1. Ra2AgReO6 in Fm-3m: HSE06 theoretical bandgap 2.44 eV
2. Rb2NiCl6 in P63mc: DD-r2SCANH with spin-orbit coupling theoretical bandgap 2.54 eV
3. Ra3Cd2O3S2 in R3m, start: r²SCAN: GW (G0W0@r2SCAN) theoretical bandgap 2.80 eV
4. Zn4Te3S in P-43m, start: r²SCAN: GW (G0W0@r2SCAN) theoretical bandgap 2.35 eV
5. NaH in F-43m: r²SCAN theoretical bandgap 4.05 eV
6. 1T-ZrSe2 in P-3m1: HSE06 theoretical bandgap 0.83 eV; vs lab value: band gap 1.18 eV
7. Tl2PdI2Br4 in I4/mmm: HSE06 theoretical bandgap 0.87 eV
8. ScCr3S6 in R-3: r2SCAN+rVV10 theoretical bandgap 1.27 eV
9. Sn2P2S6 in C2/m: HSE06 theoretical bandgap 3.04 eV
10. Na11Bi9 in I4/m: r²SCAN theoretical bandgap 0.00 eV
11. anti-CdCl2-type Cs2O: evGW0 theoretical bandgap 2.14 eV; vs lab value: band gap 2.1 eV (n-type, approximate)
12. Pd2Se3S in P-3m1: r2SCAN+rVV10 theoretical bandgap 0.00 eV
13. LiAuBr4 in C2/c: HSE06+D3 theoretical bandgap 1.86 eV
14. TlBiF6 in Fm-3m: HSE06 theoretical bandgap 3.26 eV
15. SrRu2Sb2 in I4/mmm: r²SCAN theoretical bandgap 0.00 eV
16. Sc3Pb in Pm-3m: PBE theoretical bandgap 0.00 eV
17. Tl3ZnBr5 in Pnma: HSE06 theoretical bandgap 4.09 eV
18. NaScPb in F-43m: HSE06 theoretical bandgap 1.08 eV
19. BaB2O4 in P21/c: evGW0 theoretical bandgap 8.80 eV; vs lab value: BaB2O4 (R3c): optical gap 6.43 eV
20. CdTe in P4/nbm: PBE theoretical bandgap 0.74 eV; vs lab value: CdTe (F-43m): band gap 1.45 eV (298 K)
21. RbLiTe in P63/mmc: PBE theoretical bandgap 2.05 eV
22. CsBi2CuS4 in P-3m1: HSE06 theoretical bandgap 1.80 eV
23. GeO2 in I-43m: r²SCAN theoretical bandgap 4.63 eV; vs lab value: GeO2 (amorphous): optical gap 5.63 eV
24. CdHfTeO6 in P-31c: r2SCANh theoretical bandgap 4.36 eV
25. BiCuW2O8 in P-1: HSE06 theoretical bandgap 2.56 eV; vs lab value: smallest direct gap 1.97 eV (triclinic, powder, steady-state photoluminescence)
26. KIO4 in P2/c: HSE06 theoretical bandgap 3.37 eV
27. Mg2SbN3 in Cm: r²SCAN theoretical bandgap 1.08 eV
28. GePH2 in I41: HSE06 theoretical bandgap 3.81 eV
29. K2LiAlH6 in Fm-3m: HSE06 theoretical bandgap 3.51 eV
30. Hf4ZrTi in P-6m2: PBE theoretical bandgap 0.00 eV
31. CsBr2F in Pmmm: r2SCAN+rVV10 theoretical bandgap 1.48 eV
32. PbV2O6 in Pnma: r²SCAN theoretical bandgap 2.39 eV; vs lab value: band gap 2.6 eV